B3LYP gives tetragonal KCu7P8N16 (I-4) (non-spin-polarized) a calculated energy band gap of 4.0 eV.

HSE06 predicts that orthorhombic InO (Pbca) has a volume per atom of 20 Å3/atom.

r2SCAN+rVV10 gives rhombohedral Ni4Sb3Te5 (R3) a modulus of elasticity in shear of 50 GPa and a Young's modulus E of 126 GPa.

Measurements on Bi2WO6 (Pca21) find a volume of 13.55 Å³/atom (diffraction). r2SCAN+rVV10 predicts that orthorhombic Bi2WO6 (Aea2) has a volume per atom of 14 Å3/atom.

r2SCAN gives the (110) facet of cubic Sc4Mg3Cu (Im-3m) a specific surface energy of 1.1 J/m².

r2SCAN+rVV10 predicts that the (100) facet of monoclinic Sr3Ir2O7 (P2/c) has a specific surface energy of 0.8 J/m².

r2SCAN gives the (100) facet of orthorhombic KBi2CuS4 (Cmc21) a specific surface energy of 0.3 J/m².

Measurements on GaN (P63mc) find a bulk modulus of 200 GPa (recommended rounded value). r2SCAN predicts that zinc-blende GaN (F-43m) has a bulk modulus K of 197 GPa.